DFT results

## layered hexagonal AlN (space group P63/mmc), -2.4% uniaxial strain along [0001]
GGA-PBE results
volume: 9.8 Å³ per atom
experiment: unstrained AlN (P63mc): volume 10.43 Å³/atom (diffraction)

## CsBaI3 (space group Pm-3m)
PET-OMat-S (machine-learned potential) results
volume: 62.6 Å³ per atom

## InPb3 (space group Fm-3m)
PET-OMat-S (machine-learned potential) results
volume: 31.0 Å³ per atom

## Ga4AlAs5 (space group Imm2)
GFN1-xTB (tight binding) results
volume: 23.6 Å³ per atom

## TiSi2N4 (space group I-42d)
PET-OMat-S (machine-learned potential) results
volume: 10.7 Å³ per atom

## Cs2ZrCl6 (space group Fm-3m)
PET-OMat-S (machine-learned potential) results
volume: 34.7 Å³ per atom
experiment: volume 31.31 Å³/atom (diffraction)

## MgCd3S4 (space group Amm2)
PET-MAD-S 1.6 (machine-learned potential) results
volume: 24.7 Å³ per atom

## SrMgSe2 (space group R-3m), +0.75% biaxial strain in the (0001) plane
PBEsol+D3 results
volume: 24.7 Å³ per atom

## OsIrS4 (space group P2/m), at 1 GPa
rVV10 results
volume: 18.0 Å³ per atom

## InTe (space group Fm-3m), +1% biaxial strain in the (001) plane
GGA-PBE results
volume: 31.4 Å³ per atom
experiment: unstrained InTe (Fm-3m): volume 29.22 Å³/atom (diffraction)

## Ge3Si (space group P-6m2), -1.5% uniaxial strain along [0001]
GFN1-xTB (tight binding) results
volume: 23.5 Å³ per atom

## CoNi2Sn6 (space group I4/mmm), -0.8% biaxial strain in the (001) plane
DFT-LDA results
volume: 19.0 Å³ per atom

## GeSi2N4 (space group Imma), +1.6% biaxial strain in the (001) plane
GGA-PBE results
volume: 9.2 Å³ per atom

## RuCuCo (space group P3m1)
GGA-PBEsol results
volume: 11.9 Å³ per atom

## Pb2HfSnSe6 (space group P4/mmm), at 2.5 GPa
GGA-PBE results
volume: 28.2 Å³ per atom

## MoTi2C2Si (space group P-6m2)
PET-OMat-S (machine-learned potential) results
volume: 12.0 Å³ per atom

## RuNiAl2 (space group P4/mmm)
PET-OMat-S (machine-learned potential) results
volume: 12.9 Å³ per atom

## Ga6AlP2As5 (space group R3m)
r²SCAN results
volume: 22.0 Å³ per atom

## AgIn (space group P4/mmm), +0.5% biaxial strain in the (100) plane
PET-OMat-S (machine-learned potential) results
volume: 21.1 Å³ per atom

## CuFe (space group P-6m2)
r²SCAN results
volume: 11.8 Å³ per atom

## HfCoGa (space group P-62m), -3% biaxial strain in the (10-10) plane
GGA-PBEsol results
volume: 14.2 Å³ per atom

## NaLaZr2O6 (space group P4/mmm)
GGA-PBE results
volume: 14.2 Å³ per atom

## Ba2ZrTiO6 (space group Fm-3m)
GGA-PBE results
volume: 14.0 Å³ per atom

## Ag6ZnSi (space group Pmm2), +0.75% biaxial strain in the (001) plane
PET-OMat-S (machine-learned potential) results
volume: 17.2 Å³ per atom